Calculated properties

Task: estimate the rMS-RPBEl result for potassium indium tungstate (P-3m1) (remark: doubtful).
Answer: hole mass (harmonic mean over directions) 3.039 m_e

Q: What does r2SCAN0 give for Mg2ZnN2 (I4/mmm)?
A: The calculated band gap is 2.3 eV.

Q: What does LDA give for InAl4N5 (Imm2)?
A: The volume is 11 Å³/atom.

Task: estimate the SOGGA11 result for SnGeHfO6 (P312) (remark: without LO-TO splitting).
Answer: top optical phonon 697 cm-1

Q: What does MACE-MPA-0 (machine-learned potential) give for Ba2AgCuBi2 (P-6m2)?
A: The bulk modulus is 32 GPa.

Q: What does SevenNet-l3i5 (machine-learned potential) give for MgPb2Sn2Te5 (Imm2)?
A: The lowest optical phonon at the zone centre (negative if imaginary) is -34.71 cm⁻¹.

Q: What does r2SCAN+rVV10 give for Hf2Pb (I4/mcm)?
A: The density of states within about 0.4 eV of the Fermi level is 0.397 states/eV per atom.

Q: What does HSE give for TiGaB (P-6m2) (biaxial ε∥ = -1%, (0001) plane)?
A: The volume is 12 Å³/atom.

Task: estimate the PBEsol+DMFT result for C54 titanium digermanide (Fddd).
Answer: largest lasting moment of a d shell in the paramagnet 0.079 μB, largest instantaneous moment of a d shell 1.638 μB and mass enhancement of the quasiparticles 1.116

Q: What does GGA-PBEsol give for Ca4Si2SeS7 (Pm)?
A: The energy of formation is -1.5 eV/atom.

Task: estimate the MACE-MPA-0 (machine-learned potential) result for CaRu2S2O4 (C2) (remark: doubtful: it relaxed to a cell whose proportions differ from the given one's by over 8%).
Answer: bulk modulus 66 GPa

Q: What does GGA-PBEsol give for iron monoboride (Cmcm)?
A: The net moment is 0.6 μB/atom.
Measurements on FeB (beta-FeB type, Pnma) find a saturation moment per atom of 0.55 μB (4 K, magnetometry).

Task: estimate the PET-OMat-S (machine-learned potential) result for V2PtC (R3m) (remark: without LO-TO splitting).
Answer: top optical phonon 718 cm-1

Task: estimate the HISS result for NiAsTe (Pmn21).
Answer: volume 19 Å³/atom

Task: estimate the WC result for rock-salt HgSe (Fm-3m).
Answer: calculated band gap 0.0 eV
When HgSe (F-43m) is measured, the band gap is 0.0 eV (zero-gap material).

Task: estimate the GGA-PBEsol result for Ba3Mg2As4 (C2/m) (pressurized to 1.5 GPa).
Answer: volume 28 Å³/atom

Task: estimate the HSE result for Ga3NP2 (C222).
Answer: energy of formation -0.3 eV/atom

Q: What does HISS give for PbSi3O8 (P2/m)?
A: The calculated smallest direct gap is 3.872 eV.

Q: What does r2SCAN+D3(BJ) give for YInO3 (Pnma) (-1.6% biaxial strain in the (010) plane)?
A: The static permittivity is 22.
In the lab, unstrained YInO3 (P63cm) shows a static permittivity of 10 (295 K, impedance spectroscopy).

Task: estimate the GGA-PBEsol result for Zn3Pb3Se5Te (P3m1) (remark: without LO-TO splitting).
Answer: top optical phonon 215 cm-1

Q: What does GFN1-xTB (tight binding) give for TaSi4C5 (P3m1)?
A: The volume is 12 Å³/atom.

Task: estimate the rVV10 result for V2SSe2Te (P3m1).
Answer: bulk modulus 30 GPa

Q: What does LDA give for PtTe (R-3m) (+0.8% biaxial strain in the (0001) plane)?
A: The density of states within about 0.2 eV of the Fermi level is 0.474 states/eV per atom and the mean Fermi velocity is 7.857 10⁵ m/s.

Task: estimate the r²SCAN result for cubic diamond (carbon) (biaxial ε∥ = -1.2%, (110) plane).
Answer: energy relative to the unstrained cell 6.881 meV/atom and mean in-plane stress, positive in tension -15.97 GPa